LuMg24Al15N32 (P1) was studied in r2SCANh, where its computed band gap with spin-orbit coupling equals 3.97 eV, its density equals 3.40 g/cm³ and its energy above competing phases equals 127 meV/atom.
Ag8ScAl7O16 (P1, triclinic) was studied in r2SCAN, where its computed band gap with spin-orbit coupling equals 1.23 eV.
Within HSE06, YSc15Ge16O56 (R-3m, rhombohedral) is found to have a computed band gap with spin-orbit coupling of 5.60 eV.
Within r2SCANh, TlB15As8P8 (C2) is found to have a computed band gap with spin-orbit coupling of 0.86 eV, a density of 4.72 g/cm³ and an energy above competing phases of 163 meV/atom.
YIn15Te8Se16 (Cm, monoclinic) was studied in HSEsol, where its computed band gap with spin-orbit coupling equals 2.06 eV, its density equals 4.93 g/cm³ and its energy above competing phases equals 38 meV/atom.
Within r2SCANh, Ga8Al8SbAs8P7 (P1) is found to have a computed band gap with spin-orbit coupling of 2.03 eV, a density of 4.05 g/cm³ and an energy above competing phases of 39 meV/atom.
Sr24HfGe7O40 (Imm2, orthorhombic) was studied in r2SCANh, where its computed band gap with spin-orbit coupling equals 4.29 eV, its density equals 5.31 g/cm³ and its energy above competing phases equals 52 meV/atom.
WSe11F72 (P-3) was studied in HSE06, where its computed band gap with spin-orbit coupling equals 6.51 eV.
Experimentally, Ca4Bi6O13 (Amm2) has a band gap of 2.82 eV (powder, diffuse reflectance). Ca4Bi6O13 (Amm2, orthorhombic) was studied in HSE06, where its computed band gap with spin-orbit coupling equals 2.79 eV.
Within r2SCANh, CaMg15Ta8N24 (P1) is found to have a computed band gap with spin-orbit coupling of 4.09 eV, a density of 5.69 g/cm³ and an energy above competing phases of 64 meV/atom.